TaSn$_3$Se$_8$ (C2/m, no. 12) by r2SCAN+D3(BJ) -> lattice constant a 12.35 Å, lattice constant b 7.596 Å, lattice constant c 6.645 Å, density 6.229 g/cm³, mean distance to the nearest neighbour 2.646 Å, β of the conventional cell 90.53 °
ordered SrHf$_{0.5}$Zr$_{0.5}$O$_3$ (I4/m, no. 87) by PBEsol -> lattice constant a 5.725 Å, lattice constant c 8.297 Å, density 6.605 g/cm³, mean distance to the nearest neighbour 2.176 Å, shortest distance between two atoms 2.069 Å
rock-salt LiCl (Fm-3m) by PBEsol -> lattice constant a 5.073 Å, density 2.157 g/cm³, mean distance to the nearest neighbour 2.536 Å, shortest distance between two atoms 2.536 Å; vs experiment: a = 5.13 Å (rock-salt (B1), 298 K), density 2.068 g/cm³ (single crystal, 295 K)
PtNi$_3$Al$_4$ (R3, no. 146), aluminum-site gallium (next to 6 Al, 6 Ni and 1 Pt), Ga doping level: 6.25% by PBEsol -> lattice constant a 6.580 Å, lattice constant c 8.115 Å, mean distance from the doped site to its 13 nearest neighbours 2.689 Å, change in volume per atom 0.036 %
Ga$_6$PAs$_5$ (P3m1, no. 156), arsenic-site silicon (site 1 of 5), Si doping level: 5% by PBEsol -> lattice constant a 3.957 Å, lattice constant c 19.61 Å, mean distance from the doped site to its 4 nearest neighbours 2.378 Å, change in volume per atom -0.206 %
Zr2Ti3N5 (R-3m), Sn substituting for Ti (site 1 of 2), 1 in 12 by r²SCAN -> lattice constant a 3.121 Å, lattice constant c 38.04 Å, mean distance from the doped site to its 6 nearest neighbours 2.178 Å, change in volume per atom 1.706 %
SnBi, (001) film, about 10 Å thick by PBEsol -> lattice constant a 6.383 Å, lattice constant b 11.08 Å, mean distance to the nearest neighbour 3.076 Å, height between the outermost atoms 7.651 Å
Si3C2Ge (C2221) by PBEsol -> lattice constant a 4.794 Å, lattice constant b 14.02 Å, lattice constant c 4.755 Å, density 3.760 g/cm³, mean distance to the nearest neighbour 1.993 Å, shortest distance between two atoms 1.924 Å
cubic diamond (C) by LDA -> lattice constant a 3.528 Å, density 3.633 g/cm³, mean distance to the nearest neighbour 1.528 Å, mean distance from C to its 4 nearest neighbours 1.528 Å; vs experiment: a = 3.56 Å (diamond), density 3.51 g/cm³ (diamond, 298 K, type I)
B$_2$NP (Cm, no. 8) by PBEsol -> lattice constant a 10.72 Å, lattice constant b 2.874 Å, lattice constant c 6.958 Å, β of the conventional cell 106.1 °
RbLuS2 (R-3m) by r²SCAN -> lattice constant a 3.979 Å, lattice constant c 22.92 Å; vs experiment: a = 3.991 Å (X-ray diffraction)
LaYAl$_2$O$_6$ (Imm2, no. 44), aluminum-site germanium, 1 of 8 replaced by PBE -> lattice constant a 5.381 Å, lattice constant b 7.504 Å, lattice constant c 5.393 Å, mean distance from the doped site to its 6 nearest neighbours 1.920 Å, change in volume per atom 0.765 %
Ba2Pd7Hg3O14 (C2/m), Sn substituting for Pd (site 4 of 4), 1 in 7 by PBE -> lattice constant a 11.24 Å, lattice constant b 6.266 Å, lattice constant c 11.07 Å, mean distance from the doped site to its 4 nearest neighbours 2.056 Å, change in volume per atom 2.501 %
ordered InP$_{0.5}$Sb$_{0.5}$ (R3m, no. 160) by PBEsol -> lattice constant a 4.379 Å, lattice constant c 21.58 Å
hieratite (K$_2$SiF$_6$) by r²SCAN -> lattice constant a 8.036 Å, density 2.819 g/cm³, mean distance to the nearest neighbour 1.954 Å, shortest distance between two atoms 1.696 Å; vs experiment: a = 8.134 Å, density 2.66 g/cm³ (cubic)
ordered ZrSi$_{0.5}$Ge$_{0.5}$ (P2$_1$/m, no. 11) by PBE -> lattice constant a 5.364 Å, lattice constant b 3.858 Å, lattice constant c 7.080 Å, density 6.418 g/cm³, mean distance to the nearest neighbour 2.656 Å, β of the conventional cell 90.24 °
SrSnS$_3$ (Pnma, no. 62) by PBEsol -> lattice constant a 8.124 Å, lattice constant b 3.871 Å, lattice constant c 14.11 Å, density 4.528 g/cm³, mean distance to the nearest neighbour 2.630 Å, shortest distance between two atoms 2.459 Å
ordered HfSe$_{0.75}$Te$_{1.25}$ (P3m1, no. 156), tellurium-site antimony (site 1 of 5), 1 of 15 replaced by PBE+D3(BJ) -> lattice constant a 3.802 Å, lattice constant c 25.56 Å, mean distance from the doped site to its 3 nearest neighbours 2.898 Å, change in volume per atom -1.236 %
HgCdSeTe (Pmm2) by PBE -> lattice constant a 4.561 Å, lattice constant b 4.566 Å, lattice constant c 6.423 Å
PdSeS (Pca2$_1$, no. 29) by PBEsol -> lattice constant a 5.599 Å, lattice constant c 5.699 Å
ordered Ga$_{0.2}$Al$_{0.8}$Sb (Cm, no. 8), aluminum-site cadmium (site 1 of 2), 1 of 12 replaced by PBEsol -> lattice constant a 7.536 Å, lattice constant b 21.85 Å, lattice constant c 4.354 Å, mean distance from the doped site to its 4 nearest neighbours 2.755 Å, change in volume per atom 0.678 %
Zn$_2$Al$_5$ (C2/m, no. 12), biaxially strained by +1.5% in the (001) plane ({311} in cubic notation) by PBE -> lattice constant a 9.590 Å, lattice constant b 2.925 Å, lattice constant c 8.298 Å
Ba$_2$TiSnO$_6$ (Fm-3m, no. 225), tin-site lead, 1 of 4 replaced by r²SCAN -> lattice constant a 8.169 Å, mean distance from the doped site to its 6 nearest neighbours 2.146 Å, change in volume per atom 1.366 %
CaCd$_2$P$_2$ (P-3m1, no. 164), calcium-site potassium, 1 of 6 replaced by PBEsol -> lattice constant a 4.260 Å, lattice constant c 7.008 Å, mean distance from the doped site to its 6 nearest neighbours 3.078 Å, change in volume per atom 1.511 %
AgCu$_2$Sn (Pmm2, no. 25), tin-site zinc (site 2 of 2), Zn doping level: 25% by PBEsol -> lattice constant a 4.448 Å, lattice constant b 5.578 Å, lattice constant c 4.791 Å, mean distance from the doped site to its 12 nearest neighbours 2.709 Å, change in volume per atom -3.468 %
ordered In$_{0.2}$Ga$_{0.2}$Al$_{0.6}$As (R3m, no. 160), indium-site zinc, 1 of 4 replaced by PBE -> lattice constant a 4.087 Å, lattice constant c 50.44 Å, mean distance from the doped site to its 4 nearest neighbours 2.461 Å, change in volume per atom -1.467 %
Bi$_5$SbSe$_6$ (P3m1, no. 156) by PBE+D3(BJ) -> lattice constant a 4.189 Å, lattice constant c 22.60 Å
ordered Si$_{0.5}$Sn$_{0.5}$ (P3m1, no. 156) by PBEsol -> lattice constant a 4.241 Å, lattice constant c 10.36 Å
In$_4$Al$_2$P$_3$Sb$_3$ (Cm, no. 8), aluminum-site germanium (next to 3 P and 1 Sb), Ge doping level: 16.7% by r²SCAN -> lattice constant a 16.02 Å, lattice constant b 4.281 Å, lattice constant c 10.26 Å, mean distance from the doped site to its 4 nearest neighbours 2.683 Å, change in volume per atom 0.395 %
CdSb (Pbca, no. 61) by PBEsol -> lattice constant a 6.443 Å, lattice constant b 8.258 Å, lattice constant c 8.547 Å, density 6.841 g/cm³, mean distance to the nearest neighbour 2.800 Å, shortest distance between two atoms 2.800 Å; vs experiment: a = 6.47 Å (300 K, on the paper's own axes), density 6.66 g/cm³
Ru3Ga4 (C2/m), Ag substituting for Ru (8-fold site), under -0.5% of biaxial strain in the (100) plane, 6.67% Ag by PBEsol -> lattice constant a 11.81 Å, lattice constant b 4.047 Å, lattice constant c 5.072 Å, mean distance from the doped site to its 8 nearest neighbours 2.644 Å, change in volume per atom 1.356 %
MnTiSe$_3$ (R3m, no. 160) by rev-vdW-DF2 (remark: not the ground state) -> lattice constant a 3.586 Å, lattice constant c 27.74 Å, density 5.477 g/cm³, mean distance to the nearest neighbour 2.536 Å, mean spacing of the layers 9.247 Å